Computed values

- orthorhombic Pd2Nb (Immm), +2.4% isotropic strain within the (001) plane: PBEsol electronic DOS in a window of about ±0.2 eV centered on the Fermi energy 0.641 states/eV per atom, average Fermi velocity 5.238 10⁵ m/s, strain-induced change in total energy 20.97 meV atom⁻¹, mean biaxial stress (tension positive) 8.812 GPa
- trigonal Co4Nb2Si3 (P-3m1): HSE06 electronic DOS in a window of about ±0.2 eV centered on the Fermi energy 0.541 states/eV per atom
- rhombohedral Pt3MgLiSi (R3m): r²SCAN electronic DOS in a window of about ±0.2 eV centered on the Fermi energy 0.308 states/eV per atom
- monoclinic Al2Sn6PN (C2/m): HSE06 electronic DOS in a window of about ±0.2 eV centered on the Fermi energy 0.362 states/eV per atom
- beta-Nb2C: PBEsol electronic DOS in a window of about ±0.2 eV centered on the Fermi energy 0.437 states/eV per atom
- trigonal CrMnHfO6 (P312): SCAN electronic DOS in a window of about ±0.2 eV centered on the Fermi energy 0.347 states/eV per atom, electron spin polarization in an energy window around E_F 100 %, largest atomic spin magnetic moment 2.708 μB
- orthorhombic Au2U (Cmcm): PBEsol electronic DOS in a window of about ±0.2 eV centered on the Fermi energy 2.787 states/eV per atom, electron spin polarization in an energy window around E_F 74.16 %, largest atomic spin magnetic moment 2.148 μB [expt.: Au2U (P6/mmm): ordered moment = 1 μB (for U, 2 K, magnetometry and neutron diffraction)]
- Sr2RhPt3Si4 (P-4m2): LDA (VWN) electronic DOS in a window of about ±0.2 eV centered on the Fermi energy 0.490 states/eV per atom
- orthorhombic MoB4 (Immm): N12 electronic DOS in a window of about ±0.2 eV centered on the Fermi energy 0.075 states/eV per atom
- rhombohedral Hf2Zr2C3N (R-3m): TPSS electronic DOS in a window of about ±0.2 eV centered on the Fermi energy 0.145 states/eV per atom
- orthorhombic Au3Co3Mn2 (Pmmm): HISS (remark: doubtful: it relaxed to a cell whose proportions differ from the given one's by over 8%) electronic DOS in a window of about ±0.2 eV centered on the Fermi energy 0.283 states/eV per atom, electron spin polarization in an energy window around E_F -22.38 %, largest atomic spin magnetic moment 4.463 μB
- MgZnSiAl2 (I4mm): TASK electronic DOS in a window of about ±0.2 eV centered on the Fermi energy 0.263 states/eV per atom
- CoB (Pnma): TM electronic DOS in a window of about ±0.2 eV centered on the Fermi energy 0.216 states/eV per atom
- rhombohedral Al3NiPt2 (R3m): PBEsol electronic DOS in a window of about ±0.2 eV centered on the Fermi energy 0.472 states/eV per atom
- rhombohedral Ga2SSe2 (R3m): r2SCAN+D3(BJ) electronic DOS in a window of about ±0.2 eV centered on the Fermi energy 0.158 states/eV per atom
- tetragonal In7PdBa2 (P-4m2): PBEsol (remark: doubtful) electronic DOS in a window of about ±0.2 eV centered on the Fermi energy 0.385 states/eV per atom
- trigonal Ni2IrV2Si4 (P3m1): vdW-DF-C09 electronic DOS in a window of about ±0.2 eV centered on the Fermi energy 0.534 states/eV per atom, electron spin polarization in an energy window around E_F 39.87 %, largest atomic spin magnetic moment 0.664 μB
- trigonal PtMo2S6 (P-3m1): revTPSS electronic DOS in a window of about ±0.2 eV centered on the Fermi energy 0.268 states/eV per atom
- Pb4N2BrI (R-3m): WC electronic DOS in a window of about ±0.2 eV centered on the Fermi energy 0.145 states/eV per atom
- monoclinic Zn3Ni2Nb2 (C2/m), -2% [010] uniaxial strain: r²SCAN electronic DOS in a window of about ±0.2 eV centered on the Fermi energy 0.637 states/eV per atom, strain-induced change in total energy 2.059 meV atom⁻¹, applied uniaxial stress (σ > 0 for tension) -2.186 GPa
- tetragonal SnLa4Se3 (I4/mmm), -2.25% [110] uniaxial strain: AM05 electronic DOS in a window of about ±0.2 eV centered on the Fermi energy 0.451 states/eV per atom
- trigonal ReCl6 (P-31m): rev-vdW-DF2 electronic DOS in a window of about ±0.2 eV centered on the Fermi energy 0.654 states/eV per atom, electron spin polarization in an energy window around E_F 58.45 %, largest atomic spin magnetic moment 0.760 μB
- Ir3Co4 (R3m), -2% uniaxial strain along [1-100]: r²SCAN electronic DOS in a window of about ±0.2 eV centered on the Fermi energy 0.917 states/eV per atom, electron spin polarization in an energy window around E_F -38.44 %, largest atomic spin magnetic moment 2.015 μB
- tetragonal Ti2ZrN3 (I4/mmm), -2.25% [110] uniaxial strain: HSE06 electronic DOS in a window of about ±0.2 eV centered on the Fermi energy 0.284 states/eV per atom
- WMn2InB4 (Pmmm): BLYP electronic DOS in a window of about ±0.2 eV centered on the Fermi energy 0.472 states/eV per atom, electron spin polarization in an energy window around E_F -10.60 %, largest atomic spin magnetic moment 1.297 μB
- Cu6Sn (R-3m): SG4 electronic DOS in a window of about ±0.2 eV centered on the Fermi energy 0.289 states/eV per atom
- rhombohedral V2Mo2C3 (R3m): MS-PBEl electronic DOS in a window of about ±0.2 eV centered on the Fermi energy 0.573 states/eV per atom
- tetragonal MnMoNbV (P4_2/mmc), in the unit cell of VWMoMn: r²SCAN (remark: doubtful) electronic DOS in a window of about ±0.2 eV centered on the Fermi energy 0.415 states/eV per atom, electron spin polarization in an energy window around E_F -39.05 %, largest atomic spin magnetic moment 1.978 μB
- trigonal Pt2TiLaGe2 (P-3m1), in the unit cell of LaTiNi2Ge2: PBEsol electronic DOS in a window of about ±0.2 eV centered on the Fermi energy 0.572 states/eV per atom
- tetragonal Co2Ru3 (I4/mmm), -2.4% [001] uniaxial strain: HSEsol electronic DOS in a window of about ±0.2 eV centered on the Fermi energy 0.587 states/eV per atom, electron spin polarization in an energy window around E_F -10.15 %, largest atomic spin magnetic moment 2.165 μB
- Rb2IrCl2Br4 (I4/mmm): r²SCAN electronic DOS in a window of about ±0.2 eV centered on the Fermi energy 0.646 states/eV per atom, electron spin polarization in an energy window around E_F -92.08 %, largest atomic spin magnetic moment 0.608 μB
- tetragonal AlFeSc2C (P4/mmm), at a pressure of 9 GPa: PBEsol electronic DOS in a window of about ±0.2 eV centered on the Fermi energy 0.521 states/eV per atom